1. rhombohedral FeF3 (R-3c): r2SCAN+U cell volume per atom 12.8 Å³ per atom; vs experiment: volume 12.98 Å³/atom (diffraction)
2. ordered Sn0.5Si0.5O2 (P-42_1m, no. 113): r2SCAN+rVV10 enthalpy of formation -2.34 eV/atom
3. Ba12Lu5Bi9O42 (barium lutetium bismuth oxide) (I4/m, no. 87): r2SCANh calculated VBM–CBM gap 0.78 eV
4. Rb2SCl4 (I4/mmm, no. 139), (213)-oriented surface: r2SCAN+rVV10 γ_surf 0.19 J m⁻²
5. Mn8Si (manganese silicide) (R-3, no. 148): r2SCAN cell volume per atom 14.2 Å³ per atom
6. CrRh3O6 (chromium rhodium oxide) (R-3m, no. 166): r2SCAN+U cell volume per atom 10.5 Å³ per atom
7. LiTi3Te6 (lithium titanium telluride) (P-3m1, no. 164): r2SCAN+rVV10 (remark: the magnetic order is undecided) largest local moment 0.51 μB, saturation magnetization 0.04 T, absolute value of the spin polarization at EF 61 %, min(E_non-FM) − EFM -1 meV per magnetic atom
8. Ca2CrMn2P2O2 (I4/mmm, no. 139): r2SCAN compression modulus 76 GPa
9. Gd-Co-Ga compound GdCo2Ga2 (I4/mmm, no. 139), (001)-oriented surface: r2SCAN γ_surf 1.38 J m⁻²
10. BeMnF6 (beryllium manganese fluoride) (Cc, no. 9): r2SCAN+U (remark: the magnetic order is undecided) largest local moment 2.39 μB, saturation magnetization 0.39 T, min(E_non-FM) − EFM 0.0 meV per magnetic atom
11. moganite-type AlPO4: HSE06 calculated smallest direct gap 7.76 eV
12. MnGa4 (Im-3m), (321) surface: r2SCAN vacuum work function 4.31 eV